Crystal	Symmetry	Case	measured	Theory	Remark	Result
orthorhombic AgAuTe	Cmcm	-	-	PBEsol	-	a 4.403 Å; lattice constant b 8.592 Å; cell parameter along the c axis 7.787 Å; D_calc 9.750 g/cc; mean distance to the closest neighbouring atom 2.693 Å; minimum distance from Au to its nearest neighbors 2.689 Å
r-boron nitride	-	-	a = 2.504, c = 10.01 Å (r-BN), density 2.25 g/cm³ (rhombohedral)	rev-vdW-DF2	-	a 2.512 Å; cell parameter along the c axis 9.735 Å; D_calc 2.324 g/cc; mean distance to the closest neighbouring atom 1.450 Å
monoclinic Mo₄As₃P	C2	-	-	LDA	-	a 4.635 Å; lattice constant b 11.35 Å; cell parameter along the c axis 4.635 Å; D_calc 8.713 g/cc; mean distance to the closest neighbouring atom 2.474 Å; conventional unit cell angle β 90.24 degrees
hcp copper	-	(0001) biaxial strain, ε = +0.8%	unstrained Cu (Fm-3m): density 8900 kg/m³ (300 K)	PBEsol	-	a 2.544 Å; cell parameter along the c axis 4.098 Å; D_calc 9.186 g/cc; mean distance to the closest neighbouring atom 2.521 Å; minimum distance from Cu to its nearest neighbors 2.521 Å; longest center-to-vertex distance in the Cu coordination polyhedron 2.544 Å
orthorhombic W₂GeSi₃	Imma	pressurized to 1.5 GPa	-	PBE	-	a 4.596 Å; lattice constant b 9.205 Å; cell parameter along the c axis 7.950 Å; D_calc 10.36 g/cc; mean distance to the closest neighbouring atom 2.611 Å; minimum distance from W to its nearest neighbors 2.597 Å
LiNbO3-type InFeO₃	R3c	(112̄0) biaxial strain, ε = +2%	-	r2SCAN	not the ground state	a 5.361 Å; cell parameter along the c axis 14.41 Å; D_calc 6.189 g/cc; mean distance to the closest neighbouring atom 1.977 Å; minimum distance from O to its nearest neighbors 1.931 Å; longest center-to-vertex distance in the O coordination polyhedron 2.278 Å
orthorhombic TlGaSe₂ (thallium gallium diselenide)	I222	+1% axial strain in the [010] direction	unstrained TlGaSe2 (C2/c): density 6.4 g/cm³	PBE	-	a 6.790 Å; lattice constant b 7.994 Å; cell parameter along the c axis 8.159 Å; D_calc 6.480 g/cc; mean distance to the closest neighbouring atom 2.719 Å; minimum distance from Ga to its nearest neighbors 2.468 Å
orthorhombic RuVO₄	Cmmm	(001) biaxial strain, ε = -0.5%	-	PBEsol	-	a 6.488 Å; lattice constant b 6.588 Å; cell parameter along the c axis 2.763 Å; D_calc 6.076 g/cc; mean distance to the closest neighbouring atom 1.896 Å; minimum distance from V to its nearest neighbors 1.880 Å
tetragonal Cr₃P	I4̄2m	-	Cr3P (tetragonal, I-4): density 6.2 g/cm³	PBE	-	a 9.045 Å; cell parameter along the c axis 4.485 Å; D_calc 6.770 g/cc; mean distance to the closest neighbouring atom 2.296 Å; minimum distance from Cr to its nearest neighbors 2.257 Å; longest center-to-vertex distance in the Cr coordination polyhedron 2.951 Å
L12 PtNi₃	Pm3̄m	pressurized to 6 GPa	PtNi3 (Pm-3m) at ambient pressure: a = 3.646 Å (295 K)	PBE	-	a 3.622 Å; D_calc 12.97 g/cc; mean distance to the closest neighbouring atom 2.561 Å; minimum distance from Ni to its nearest neighbors 2.561 Å; longest center-to-vertex distance in the Ni coordination polyhedron 2.561 Å; relative volume change -2.662 %
hexagonal TaNbP₂	P6̄m2	pressurized to 16 GPa	-	r2SCAN	-	a 3.228 Å; cell parameter along the c axis 6.567 Å; D_calc 9.409 g/cc; mean distance to the closest neighbouring atom 2.483 Å; minimum distance from P to its nearest neighbors 2.483 Å; longest center-to-vertex distance in the P coordination polyhedron 2.484 Å
TiMoN2	P-6m2	-1.5% biaxial strain in the (0001) plane	-	r2SCAN	-	a 2.925 Å; cell parameter along the c axis 10.51 Å; D_calc 7.328 g/cc; mean distance to the closest neighbouring atom 2.120 Å; minimum distance from Mo to its nearest neighbors 2.164 Å; longest center-to-vertex distance in the Mo coordination polyhedron 2.190 Å